Calculated properties

Formula; Space group; Case; Theory; Remark; Result; measured
Mg2CuIn; Cmmm, orthorhombic; -; r2SCAN+rVV10; -; enthalpy of formation 0.00 eV per atom; -
PbSi3CGe3; Amm2; -; r2SCAN; -; DOS within ~0.2 eV of E_F 0.236 states/eV per atom; -
CuAu-ordered copper aluminum selenide; -; -; r2SCAN; -; enthalpy of formation -0.75 eV per atom; -
ordered Rb0.5K0.5LiS; P4mm, tetragonal; -; WC; -; atomic volume 22.3 A^3/atom; -
hcp calcium metal; P6_3/mmc, hexagonal; -; mBEEF; -; DOS within ~0.4 eV of E_F 1.222 states/eV per atom; -
RbKAuAs; P2_1/m, monoclinic; -; MS2; -; calculated direct band gap 1.133 eV; -
Ba2BeN2; I4/mmm, tetragonal; uniaxial ε_[100] = +1.5%, ε_⊥ = 0; PBEsol; without LO-TO splitting; maximum zone-center phonon frequency (no LO-TO splitting) 1167 cm-1; -
ZrVNb2N4; Pmm2, orthorhombic; -; MACE-MPA-0 (machine-learned potential); -; enthalpy of formation -1.16 eV per atom; -
K2AgIrCl6; P-3m1, trigonal; -; SCAN; -; calculated direct band gap 2.442 eV; -
Ca3Al2S6; R3, rhombohedral; -; PBEsol; -; "G_Hill 11.98 GPa; Young's modulus (Voigt–Reuss–Hill average) 31.41 GPa; elastic stiffness coefficient c11 40.78 GPa; elastic stiffness coefficient c12 22.24 GPa; elastic stiffness coefficient c13 15.49 GPa"; -
Cd3BeS2Te2; R3m, rhombohedral; -; PBEsol; -; bulk modulus B_0 53 GPa; -
Y2ScMg; P4mm, tetragonal; -; PET-OMat-S (machine-learned potential); -; atomic volume 28.1 A^3/atom; -
Ru (elemental ruthenium); -; -1.5% uniaxial strain parallel to [0001]; PBEsol; -; atomic volume 13.2 A^3/atom; unstrained Ru (P63/mmc): volume = 13.55 Å³/atom (diffraction)
Mg4CuGa; I422, tetragonal; -; PBEsol; -; atomic volume 18.8 A^3/atom; -
monoclinic Ba2BiTaO6; -; -; DD-RSH-CAM; -; calculated energy band gap 4.23 eV; Ba2BiTaO6 (R-3): band gap = 3.2 eV (film, 40 nm, optical absorption)
Cs2Ba2BiSb; P-4m2, tetragonal; -; PET-MAD-S 1.6 (machine-learned potential); without LO-TO splitting; maximum zone-center phonon frequency (no LO-TO splitting) 111 cm-1; -
Nb3Se; Pm-3n, cubic; -; PET-OMat-S (machine-learned potential); -; lowest q = 0 optical phonon frequency ν_opt (minus sign if imaginary) 79.03 cm-1; -
Ca3SbBr2Cl; P4/mmm, tetragonal; -; r2SCAN+D3(BJ); -; atomic volume 31.1 A^3/atom; -
Ca3PBrI2; Pm, monoclinic; -; LDA; -; hole effective mass (harmonic mean over directions) 1.255 m0; -
Al3TiRh4; P4/mmm; -; r2SCAN; -; "cell length a 4.248 Å; cell length c 6.034 Å; crystallographic density D_x 8.241 g/cm^3; average distance from each atom to its closest neighbor 2.600 Å"; -
PdNi2AgCu2; Cmmm, orthorhombic; -; MACE-MPA-0 (machine-learned potential); -; enthalpy of formation 0.32 eV per atom; -
Sr4YSc7O16; Pm, monoclinic; under 2 GPa pressure; HSE06; -; calculated direct band gap 5.172 eV; -
BaSe3; P-421m; +2.4% uniaxial strain along [100]; PBEsol; -; calculated direct band gap 0.913 eV; unstrained BaSe3 (P-421m): smallest direct gap = 1.7 eV (powder, optical absorption edge)
ZnSnPAs; I2_12_12_1, orthorhombic; -; r2SCAN; -; atomic volume 23.9 A^3/atom; -